[r2SCAN] CaHfS2Sb2 [P4mm], at the lattice parameters of SrHfSb2S2: theoretical band gap = 0.00 eV
[PBEsol] B6Fe4La3Ru4 [Fmm2]: magnetic moment = 0.16 μB/atom
[PBE+D3(BJ)] 2H epsilon-gallium selenide (remark: without LO-TO splitting): highest-frequency Γ mode without LO–TO splitting = 302 cm-1 [measured: highest zone-centre phonon 308 cm⁻¹ (ε, 298 K, A1' mode, Raman)]
[PBEsol] CuO [P63mc], at 2.5 GPa: average volume per atom = 10.8 Å³/atom [measured: CuO (C2/c) at ambient pressure: volume 9.85 Å³/atom (diffraction)]